DFT results

When Al₂HgSe₄ (I4̄2m) is calculated with HSEsol, the mean atomic volume is 24.9 Å³ per atom. Measurements on Al2HgSe4 (I-4) find a volume of 24.99 Å³/atom (diffraction). We ran HSE on Cl₄HgTl₂ (P4/mmm) and found that its calculated band-gap energy is 2.53 eV. We ran r²SCAN on LaO₄TiTl (P4/nmm) and found that its magnetic moment is 0.00 μ_B/atom. When TaON (I41md) is calculated with r²SCAN, the D_calc is 8.93 g/cm3, the energy above the convex hull of competing phases is 75 meV atom⁻¹ and the cohesion energy is 7.27 eV/atom. When Cl₂CuFTl (Cmme) is calculated with r2SCAN+rVV10, the largest site-resolved magnetic moment is 0.65 μB, the μ0M is 0.00 T and the ferromagnetic stabilization energy relative to the lowest competing magnetic order is -84 meV per magnetic atom. We ran r2SCANh on cubic Li₂S and found that its calculated band-gap energy is 4.44 eV. When TaPt (Pmma) is calculated with GGA-PBE, the magnetic moment is 0.00 μ_B/atom. When KSbS2 (R-3m) is calculated with r2SCAN+rVV10, the magnetic moment is 0.00 μ_B/atom. When Ca₃N₆Sr (Cm) is calculated with r²SCAN, the mean atomic volume is 15.7 Å³ per atom. We ran HSE on anti-CdCl2-type Cs2O (R-3m) and found that its calculated minimum vertical gap between the valence and conduction bands is 2.92 eV. Measurements on it find a smallest direct gap of 2.2 eV (powder, 4.2 K, optical absorption). When LaPtSb (F4̄3m) (no spin) is calculated with r²SCAN, the bulk elastic modulus is 92 GPa. We ran r²SCAN on F₆Ni₂Zn (P4₂/mnm) and found that its r2SCAN product of volumetric thermal expansion coefficient and isothermal bulk modulus at 300 K is 2.67 MPa/K. When BiCs₂IO₂ (C2/m) is calculated with r2SCANh, the heat of formation is -1.45 eV/atom. We ran r²SCAN on Mn₄ScTh (Cmc2₁) and found that its mean atomic volume is 18.8 Å³ per atom. We ran r²SCAN on Ba2ScRuO6 (Fm-3m) and found that its D_calc is 6.36 g/cm3, its energy above the convex hull of competing phases is -98 meV atom⁻¹ and its cohesion energy is 5.91 eV/atom. When NaCl-type LaN is calculated with r²SCAN, the shear modulus is 71.9 GPa and the Young's modulus E is 183 GPa. We ran r2SCAN+rVV10 on SSeW (R3m) and found that its lowest optical phonon frequency at Γ is 22 cm⁻¹ and its highest zone-centre vibrational frequency including the LO shift is 426 cm⁻¹. We ran r²SCAN on Ag₂AsO₆Ru (P1̄) and found that its heat of formation is -0.86 eV/atom. When Fe₂KSe₃ (Cmcm) is calculated with r²SCAN, the calculated band-gap energy is 1.19 eV. When AuNaS₂ (C2/m) is calculated with HSE, the calculated band-gap energy is 1.24 eV. We ran GGA-PBE on Al₃Mn₂Si (C2) and found that its mean atomic volume is 12.8 Å³ per atom. We ran GGA-PBE on GeSiTi (Cmcm) and found that its magnetic moment is 0.00 μ_B/atom. When F₆Li₂Ti (P4₂/mnm) is calculated with the RPA on the volume (on PBEsol's orbitals), the V_RPA is 10.63 Å³ per atom. In the lab, F6Li2Ti (P42/mnm) shows a volume of 10.64 Å³/atom (diffraction). When wurtzite InSb (P63mc) is calculated with r2SCAN+rVV10, the D_calc is 5.67 g/cm3, the energy above the convex hull of competing phases is 9 meV atom⁻¹ and the cohesion energy is 2.91 eV/atom. In experiments on InSb (F-43m), the cohesive energy is 542 kJ/mol (heats of formation). In experiments on InSb (zinc blende, F-43m), the density is 5.74 g/cm³ (solid at melting point). We ran r²SCAN on Cu₂FeS₄Ti (P4̄m2) and found that its mean atomic volume is 18.7 Å³ per atom. When Cl₆CuNa₂Ni (P2₁/c) is calculated with r2SCAN+rVV10, the magnetic moment is 0.00 μ_B/atom. When Ba₃HfO₉Re₂ (P4/mmm) is calculated with r²SCAN, the ΔE = E(FM) − E(lowest order, noncollinear included) is 420 meV per magnetic atom. We ran GGA-PBE on NiO₄Re (Cmmm) and found that its largest site-resolved magnetic moment is 1.22 μB, its μ0M is 0.00 T, its abs(P(EF)) is 0.0 % and its ferromagnetic stabilization energy relative to the lowest competing magnetic order is -66 meV per magnetic atom. When AuI₆InRb₂ (P1) is calculated with r2SCAN+rVV10, the magnetic moment is 0.00 μ_B/atom. When FeN2 (Pnnm) is calculated with r²SCAN, the D_calc is 5.77 g/cm3, the energy above the convex hull of competing phases is 262 meV atom⁻¹, the cohesion energy is 4.58 eV/atom and the electronic density of states at the Fermi level N(EF) is 0.22 per eV per atom. When SmMg3CuCd (Cmmm) is calculated with r²SCAN (remark: 4f moments left out), the magnetic moment is 0.00 μ_B/atom. We ran r²SCAN on W2Os3Be (P63/mmc) and found that its magnetic moment is 0.00 μ_B/atom.